MnFe<sub>3</sub>Si<sub>4</sub> (space group R3, #146) | r2SCAN meta-GGA | magnetic moment per atom 0.64 μB/atom
MgIr<sub>2</sub>CoC (space group P4/mmm, #123) | HSE06 hybrid DFT | magnetic moment per atom 0.40 μB/atom
iron monophosphide (space group I4/mmm, #139) | DFT-LDA | magnetic moment per atom 0.00 μB/atom
Sc<sub>2</sub>CoAl (space group P4/mmm, #123), in the Sc<sub>2</sub>CoIn lattice | DFT-LDA | magnetic moment per atom 0.00 μB/atom
CrBO<sub>4</sub> (space group I-4, #82) | r2SCAN meta-GGA | magnetic moment per atom 0.17 μB/atom
NiFe (space group R-3m, #166) | r2SCAN meta-GGA | magnetic moment per atom 1.75 μB/atom; vs observed: Fe0.5Ni0.5 (alloy, Fm-3m): saturation moment per atom = 1.69 μB (experimental value quoted from Swartzendruber et al.)
Fe<sub>3</sub>NiSi<sub>4</sub> (space group R3, #146), under 7.5 GPa pressure | GAM | magnetic moment per atom 0.27 μB/atom
MnPtSi2 (space group P21) | SOGGA | magnetic moment per atom 0.27 μB/atom
PbVS<sub>3</sub> (space group Cmc2<sub>1</sub>, #36), ↑↓↑↓ spin stacking of (100) planes | DFT-LDA | magnetic moment per atom 0.00 μB/atom
Co<sub>2</sub>Ag<sub>3</sub>Ru<sub>3</sub> (space group Amm2, #38) | DFT-LDA | magnetic moment per atom 0.14 μB/atom
RbCrSnSe<sub>4</sub> (space group P1, #1) | PBE0 | magnetic moment per atom 0.43 μB/atom
Cu3MnO4 (space group Cmmm) | optB86b-vdW | magnetic moment per atom 0.11 μB/atom
LiLa2FeO6 (space group R-3), -1% biaxial strain in the (11-20) plane | GGA-PBEsol (remark: not the ground state) | magnetic moment per atom 0.30 μB/atom
RhFe<sub>7</sub> (space group Fm-3m, #225) | WC | magnetic moment per atom 2.38 μB/atom
Cu<sub>2</sub>MnSiSSe<sub>3</sub> (space group Cm, #8) | PBE0 | magnetic moment per atom 0.62 μB/atom
FeAuBi<sub>4</sub> (space group P2/m, #10) | optB88-vdW | magnetic moment per atom 0.25 μB/atom
Cr3HfCN3 (space group P4/mmm) | rVV10 | magnetic moment per atom 0.97 μB/atom
TiInF6 (space group R-3) | mBEEF | magnetic moment per atom 0.12 μB/atom
DyCuPb (space group P4222) | GGA-PBEsol | magnetic moment per atom 1.57 μB/atom
CrMn<sub>2</sub>Al<sub>5</sub> (space group I4/mmm, #139) | r2SCAN meta-GGA | magnetic moment per atom 1.10 μB/atom
CoPt<sub>3</sub>Ni<sub>12</sub> (space group P4/mmm, #123) | GGA-PBEsol | magnetic moment per atom 0.67 μB/atom
FeRh<sub>2</sub>S<sub>4</sub> (space group P-1, #2), uniaxial strain ∥ [001]: +2% | r2SCAN meta-GGA | magnetic moment per atom 0.00 μB/atom
TiAg<sub>2</sub>Pt (space group P4/mmm, #123) | PBEsol+SOC | magnetic moment per atom 0.25 μB/atom
Au5Ni2 (space group I4/mmm), at 2 GPa | r2SCAN meta-GGA | magnetic moment per atom 0.16 μB/atom